Calculated properties

Q: What does GGA-PBEsol give for hcp Zn (+2.4% uniaxial deformation along [11-20]) (remark: doubtful: the k-mesh, or the interpolation on it, may be too coarse)?
A: The volume is 14 Å³ per atom.
Measurements on unstrained Zn (P63/mmc) find a volume of 15.21 Å³/atom (diffraction).

Q: What does GGA-PBEsol give for ZnO in F-43m (-1% biaxial strain in the (001) plane)?
A: The hole mass (harmonic mean over directions) is 0.341 m_e, the shear modulus (Hill average) is 38.10 GPa, the Young's modulus (Hill average) is 105.4 GPa, the energy relative to the unstrained cell is 0.951 meV/atom and the mean in-plane stress, positive in tension is -0.949 GPa.
Experimentally, unstrained ZnO (P63mc) has a hole mass of 0.59 m_e (overall value) and a shear modulus of 45.5 GPa (single crystal, 298 K). Experimentally, unstrained ZnO (wurtzite, P63mc) has a Young's modulus of 124 GPa (Voigt average from measured single-crystal stiffnesses).

Task: estimate the GGA-PBEsol result for ordered Nb0.5Ta0.5Ru in Fm-3m, cubic.
Answer: volume 15 Å³ per atom

Q: What does LDA give for antiperovskite MgCNi3 (P = 3 GPa)?
A: The volume is 10 Å³ per atom.

Q: What does GGA-PBEsol give for scheelite-type CaMoO4 in I4_1/a, tetragonal?
A: The electron effective mass is 2.67 electron masses.

Q: What does AM05 give for B3N2P in I-4m2, tetragonal ((100)-plane biaxial strain: +2%, cell clamped out of plane)?
A: The energy relative to the unstrained cell is 12.95 meV/atom and the mean in-plane stress, positive in tension is 13.46 GPa.

Task: estimate the GGA-PBE result for L12 ScAl3.
Answer: density of states within about 0.2 eV of the Fermi level 0.328 states/eV per atom, mean Fermi velocity 7.307 10⁵ m/s, shear modulus (Hill average) 68.03 GPa, Young's modulus (Hill average) 161.8 GPa, elastic constant C11 174.8 GPa and elastic constant C12 42.78 GPa
As measured, it has a shear modulus of 68 GPa and a Young's modulus of 166 GPa (L1_2, 298 K).

Q: What does GGA-PBEsol give for L12 ScPt3 in Pm-3m?
A: The formation energy is -1.1 eV per atom.
Experimentally, it has a formation enthalpy of -380 kJ/mol.

Q: What does r²SCAN give for antifluorite K2PtCl6?
A: The bulk modulus is 18 GPa.

Task: estimate the LDA result for Ga2PSb in P-4m2.
Answer: calculated smallest direct gap 0.181 eV

Task: estimate the r²SCAN result for L11 PtCu in R-3m, rhombohedral (P = 3 GPa).
Answer: change in volume -1.327 %

Q: What does PBEsol+D3(BJ) give for ZnTe in F-43m (-0.5% biaxial strain in the (110) plane)?
A: The volume is 27 Å³ per atom.
Measurements on unstrained ZnTe (F-43m) find a volume of 28.08 Å³/atom (diffraction).